| crystal | symmetry | measured | method | remark | theoretical energy gap [eV] |
|---|---|---|---|---|---|
| GdRuPO | P4/nmm | - | GGA-PBE | - | 0.0 |
| rhombohedral PbGeF₆ | R-3m, No. 166 | - | r2SCANh | - | 7.1 |
| orthorhombic ZrZnLu₂O₆ | Cmc2₁, No. 36 | - | DD-r2SCANH with spin-orbit coupling | - | 6.2 |
| Sm3Fe4ThO12 | P1 | - | HSE06 hybrid DFT | 4f levels left out | 1.7 |
| YNI | C2/m | - | r2SCAN+rVV10 | - | 1.2 |
| cubic lithium bromide | F-43m, No. 216 | LiBr (Fm-3m): optical gap 7.2 eV (lowest absorption peak) | HSE06 hybrid DFT | - | 6.2 |
| trigonal GeCl | P-3m1, No. 164 | - | r2SCAN+rVV10 | - | 0.7 |
| orthorhombic PbNaRb₂As₂ | Ibam, No. 72 | - | r2SCAN meta-GGA | - | 0.0 |
| Gd2O2Br | I4/mmm | - | r2SCAN+rVV10 | - | 1.2 |
| rhombohedral AlW₅C₆ | R-3m, No. 166 | - | GGA-PBE | - | 0.0 |
| rhombohedral Cs₃OCl | R-3, No. 148 | - | HSE06 hybrid DFT | - | 2.4 |
| rhombohedral disilicon dinitride oxide | R3, No. 146 | - | HSE06 hybrid DFT | - | 6.2 |
| RaBaHf2O6 | P4/mmm | - | HSE06 hybrid DFT | - | 5.2 |
| hexagonal Co₃ScC₂ | P6/mmm, No. 191 | - | r2SCAN meta-GGA | - | 0.0 |
| Ca3IrN3 | Cmcm | - | GGA-PBE | - | 0.0 |
| In2GeP2 | Imm2 | - | HSE06 hybrid DFT | - | 1.1 |
| Na2PtBr6 | R-3 | - | HSE06 hybrid DFT | - | 2.6 |
| cubic AlBa₃O | Pm-3m, No. 221 | - | r2SCAN+rVV10 | - | 0.0 |
| trigonal Be₅Co | P-3m1, No. 164 | - | r2SCAN meta-GGA | - | 0.0 |
| rhombohedral IrAgO₂ | R-3m, No. 166 | - | HSE06 hybrid DFT | - | 1.6 |
| VN3S2Cl2 | P-1 | - | r2SCAN+rVV10 | - | 0.9 |
| Ba7O2(O2)5 | I4mm | - | GW (G0W0 from HSE06) | - | 3.3 |
| triclinic NH₄PBr₄ | P-1, No. 2 | - | r2SCAN+D4 | - | 3.1 |
| rhombohedral manganese titanate | R3c, No. 161 | - | GGA-PBE | - | 1.1 |
| rhombohedral Tc₂BiNaO₆ | R3, No. 146 | - | r2SCAN meta-GGA | - | 1.1 |
| cubic sodium antimonide | - | Na3Sb (hexagonal, Na3As type, P63/mmc): band gap 1.1 eV (n-type) | HSE06 hybrid DFT | - | 1.1 |
| Cs2LiVS4 | Fddd | - | r2SCAN meta-GGA | - | 1.9 |
| cubic GaNiCoZr | F-43m, No. 216 | - | r2SCAN meta-GGA | - | 0.0 |
| Yb2Al4O | P-6m2 | - | r2SCAN meta-GGA | - | 0.0 |
| monoclinic lanthanum orthoantimonate | C2/c, No. 15 | - | HSE06 hybrid DFT | - | 4.2 |
| PBrF4 | Cmcm | - | r2SCAN+D4 | - | 5.0 |
| cubic PtSc₂Li | Fm-3m, No. 225 | - | r2SCAN meta-GGA | - | 0.0 |